{"formula": "Co₄S₄Tl", "sg": "I4/m, tetragonal", "xc": "r2SCAN meta-GGA", "mean atomic volume [Å³ per atom]": 19}
{"formula": "LiMo₂O₄", "sg": "P2₁/c, monoclinic", "xc": "r2SCAN meta-GGA", "mean atomic volume [Å³ per atom]": 10}
{"formula": "TlTe", "sg": "I4/mcm", "xc": "r2SCAN meta-GGA", "mean atomic volume [Å³ per atom]": 34, "lab value": "TlTe (P42/nmc): volume 31.97 Å³/atom (diffraction)"}
{"formula": "Li2Pt(OH)6", "sg": "P-31m", "xc": "r²SCAN+rVV10", "mean atomic volume [Å³ per atom]": 7}